First-principles data

According to DFT (r2SCAN), La2 Se3 (R-3c) has an a of 7.641 Å, a cell parameter along the c axis of 19.98 Å, a volumetric mass density of 5.075 g cm⁻³ and a mean nearest-neighbour distance of 2.985 Å. Experimentally, La2 Se3 (cubic, I-43d) has a density of 6.15 g/cm³.
At the DFT (r2SCAN) level, ScInN2 (Pmmn) (at 2 GPa) shows an a of 3.250 Å, a lattice parameter b of 4.581 Å, a cell parameter along the c axis of 6.426 Å, a volumetric mass density of 6.518 g cm⁻³, a mean nearest-neighbour distance of 2.251 Å and a smallest first-neighbour distance of nitrogen of 2.220 Å.
At the DFT (r2SCAN) level, RuCuAl (Fmmm) shows an a of 4.657 Å, a lattice parameter b of 7.695 Å, a cell parameter along the c axis of 8.940 Å, a volumetric mass density of 7.945 g cm⁻³ and a mean nearest-neighbour distance of 2.362 Å.
At the DFT (r2SCAN) level, Ca3 Ge1 O5 (P-43m) shows an a of 5.053 Å, a volumetric mass density of 3.511 g cm⁻³ and a mean nearest-neighbour distance of 2.041 Å. Measurements on Ca3 Ge1 O5 (triclinic, P-1) find a density of 3.55 g/cm³.
According to DFT (r2SCAN), CaLaAgCu (F-43m) has an a of 7.349 Å, a volumetric mass density of 5.864 g cm⁻³ and a mean nearest-neighbour distance of 3.182 Å.
At the DFT (r2SCAN) level, P1 Se1 Ta1 (Immm) shows an a of 3.496 Å, a lattice parameter b of 4.877 Å, a cell parameter along the c axis of 12.30 Å, a volumetric mass density of 9.210 g cm⁻³, a mean nearest-neighbour distance of 2.550 Å and an avg. distance from Se to its 4 NNs of 2.724 Å.
According to r2SCAN+rVV10, MoN2F4 (P-1) (-0.8% uniaxial strain along [100]) has an a of 3.237 Å, a lattice parameter b of 4.496 Å, a cell parameter along the c axis of 7.574 Å, a volumetric mass density of 3.038 g cm⁻³, a mean nearest-neighbour distance of 1.685 Å and a smallest first-neighbour distance of fluorine of 1.875 Å.
At the hybrid DFT (HSE06) level, Ca1 Co1 O8 S2 (C2/m) shows an a of 8.106 Å, a lattice parameter b of 5.239 Å, a cell parameter along the c axis of 7.126 Å, a volumetric mass density of 3.198 g cm⁻³, a mean nearest-neighbour distance of 1.588 Å and a β angle of the conventional unit cell of 92.40 degrees.
According to DFT (r2SCAN), Al4 As1 B2 P5 (P3m1) has an a of 3.681 Å, a cell parameter along the c axis of 18.41 Å, a volumetric mass density of 2.763 g cm⁻³ and a mean nearest-neighbour distance of 2.200 Å.
At the DFT (r2SCAN) level, In2 S1 Sn1 (I-42d) (+0.75% biaxial strain in the (001) plane) shows an a of 6.281 Å, a cell parameter along the c axis of 12.68 Å, a volumetric mass density of 5.051 g cm⁻³, a mean nearest-neighbour distance of 2.700 Å, a smallest first-neighbour distance of sulfur of 2.670 Å and a longest S bond length in the first coordination shell of 2.670 Å.
According to DFT (r2SCAN), O4 Si1 Ti1 (Cmmm) has an a of 6.221 Å, a lattice parameter b of 6.290 Å, a cell parameter along the c axis of 2.788 Å, a volumetric mass density of 4.261 g cm⁻³, a mean nearest-neighbour distance of 1.821 Å and a smallest first-neighbour distance of silicon of 1.800 Å.
At the DFT (r2SCAN) level, Ge2 Nb1 Ta1 Zr2 (Immm) (-1.5% biaxial strain in the (001) plane) shows an a of 3.785 Å, a lattice parameter b of 3.837 Å, a cell parameter along the c axis of 15.05 Å, a volumetric mass density of 9.142 g cm⁻³, a mean nearest-neighbour distance of 2.746 Å and a smallest first-neighbour distance of niobium of 2.695 Å.
At the DFT-PBEsol level, Co2 In3 Mn1 (P4/mmm) shows an a of 3.017 Å, a cell parameter along the c axis of 10.01 Å, a volumetric mass density of 9.426 g cm⁻³, a mean nearest-neighbour distance of 2.685 Å and an avg. distance from In to its 8 NNs of 2.710 Å.
According to DFT (r2SCAN), B2 Nb4 Sn1 Te1 (P-6m2) (-1.2% uniaxial strain along [11-20]) has an a of 3.415 Å, a cell parameter along the c axis of 13.22 Å, a volumetric mass density of 8.008 g cm⁻³, a mean nearest-neighbour distance of 2.434 Å, a smallest first-neighbour distance of boron of 2.272 Å and a longest B bond length in the first coordination shell of 2.293 Å.
At the DFT (r2SCAN) level, Cs1 H1 O1 (Cmc2_1) (-3% biaxial strain in the (001) plane) shows an a of 4.203 Å, a lattice parameter b of 11.07 Å, a cell parameter along the c axis of 4.656 Å, a volumetric mass density of 4.597 g cm⁻³, a mean nearest-neighbour distance of 1.613 Å and a smallest first-neighbour distance of hydrogen of 0.971 Å.
According to hybrid DFT (HSE06), Ba2 O8 Sn3 (C2/m) (-0.75% biaxial strain in the (001) plane) has an a of 12.51 Å, a lattice parameter b of 6.434 Å, a cell parameter along the c axis of 5.492 Å, a volumetric mass density of 6.056 g cm⁻³, a mean nearest-neighbour distance of 2.138 Å and a smallest first-neighbour distance of tin of 2.049 Å.
According to hybrid DFT (HSE06), As3 Ga3 In1 P1 (Pmm2) has an a of 4.055 Å, a lattice parameter b of 8.101 Å, a cell parameter along the c axis of 5.742 Å, a volumetric mass density of 5.103 g cm⁻³, a mean nearest-neighbour distance of 2.437 Å and an avg. distance from As to its 4 NNs of 2.493 Å.
According to r2SCAN+rVV10, Ge2 Se3 Sn2 Te1 (Pm) (+1.5% uniaxial strain along [010]) has an a of 4.655 Å, a lattice parameter b of 4.086 Å, a cell parameter along the c axis of 11.37 Å, a volumetric mass density of 5.739 g cm⁻³, a mean nearest-neighbour distance of 2.654 Å and a smallest first-neighbour distance of germanium of 2.552 Å.
According to DFT (r2SCAN), A15 Mo3Al (Pm-3n) has an a of 4.946 Å, a volumetric mass density of 8.640 g cm⁻³ and a mean nearest-neighbour distance of 2.546 Å. In experiments on it, a = 4.95 Å (A15) and the density is 8.2 g/cm³.
At the DFT (r2SCAN) level, cubic antiperovskite Sr3GeO (Pm-3m) shows an a of 5.044 Å, a volumetric mass density of 4.547 g cm⁻³, a mean nearest-neighbour distance of 2.731 Å and an avg. distance from Ge to its 12 NNs of 3.567 Å.
At the DFT (r2SCAN) level, orthorhombic LaYO3 (Pnma) (-1.2% biaxial strain in the (001) plane) shows an a of 6.016 Å, a lattice parameter b of 8.424 Å, a cell parameter along the c axis of 5.945 Å, a volumetric mass density of 6.080 g cm⁻³, a mean nearest-neighbour distance of 2.269 Å and a smallest first-neighbour distance of yttrium of 2.238 Å. Measurements on LaYO3 (orthorhombic perovskite, Pnma) find a = 5.89, b = 6.086, c = 8.511 Å (Pbnm setting, on the paper's own axes).
At the DFT (r2SCAN) level, Ge1 Sn1 (R-3m) (at 1 GPa) shows an a of 4.306 Å, a cell parameter along the c axis of 21.37 Å, a volumetric mass density of 5.555 g cm⁻³, a mean nearest-neighbour distance of 2.609 Å, a smallest first-neighbour distance of tin of 2.634 Å and a longest Sn bond length in the first coordination shell of 2.739 Å.
According to DFT (r2SCAN), C54 TiSi2 (Fddd) (+1% biaxial strain in the (010) plane) has an a of 4.829 Å, a lattice parameter b of 8.222 Å, a cell parameter along the c axis of 8.603 Å, a volumetric mass density of 4.046 g cm⁻³, a mean nearest-neighbour distance of 2.551 Å and a smallest first-neighbour distance of titanium of 2.569 Å. Experiment gives TiSi2 (Fddd) a = 4.8, b = 8.268, c = 8.552 Å (diffraction, on the paper's own axes). Experiment gives unstrained TiSi2 (Fddd) a density of 4.043 g/cm³.
According to DFT (r2SCAN), CrB-type YGe (Cmcm) (-2.4% uniaxial strain along [100]) has an a of 4.177 Å, a lattice parameter b of 10.77 Å, a cell parameter along the c axis of 4.007 Å, a volumetric mass density of 5.952 g cm⁻³, a mean nearest-neighbour distance of 2.833 Å and a smallest first-neighbour distance of germanium of 2.715 Å. Measurements on YGe (Cmcm) find a = 4.262, b = 10.694, c = 3.941 Å (powder, diffraction, on the paper's own axes).